## BeS2Zn [P-4m2]
DFT (PBEsol) results
formation energy from the elements: -0.9 eV/atom

## O3-NaO2Rh
DFT (PBEsol) results
C44: 57.86 GPa
polycrystalline Poisson's ratio ν (Hill average): 0.271
polycrystalline longitudinal elastic wave velocity vl: 6.057 km/s
polycrystalline shear wave velocity: 3.397 km/s
Debye temperature from elastic constants: 509.8 K

## AsCNb2 MAX phase [P63/mmc]
DFT (PBEsol) results
volume: 14 Å³/atom

## wurtzite ZnO [P63mc]
DFT-LDA results
volume: 11 Å³/atom
measured: volume = 11.90 Å³/atom (298 K, diffraction)

## InAl2N3 [I-4m2], -4.5% biaxial strain in the (001) plane
PET-OMat-S (machine-learned potential) results
isotropic average of the lattice thermal conductivity tensor at 300 K: 97.42 W m-1 K-1
κ_lat ⊥ c at 300 K: 122.2 W m-1 K-1
direction-averaged lattice contribution to the thermal conductivity at 300 K with every element isotopically pure: 98.01 W m-1 K-1

## P2Ta [P6/mmm]
SCAN results
density of states within about 0.2 eV of the Fermi energy: 0.582 states/eV per atom
avg. Fermi velocity vF: 7.525 10⁵ m/s

## InLi2Pd [F-43m]
WC results
density of states within about 0.2 eV of the Fermi energy: 0.366 states/eV per atom
avg. Fermi velocity vF: 8.933 10⁵ m/s

## face-centered cubic Pd
DFT (PBE) results
C44: 66.71 GPa
polycrystalline Poisson's ratio ν (Hill average): 0.376
polycrystalline longitudinal elastic wave velocity vl: 4.479 km/s
polycrystalline shear wave velocity: 2.000 km/s
Debye temperature from elastic constants: 269.5 K
measured: C44 = 71.2 GPa (0 K, adiabatic), Poisson's ratio = 0.394 (fcc), longitudinal speed of sound = 4.64 km/s (cubic, 0 K), transverse speed of sound = 1900 m/s (fcc), Debye temperature = 267 K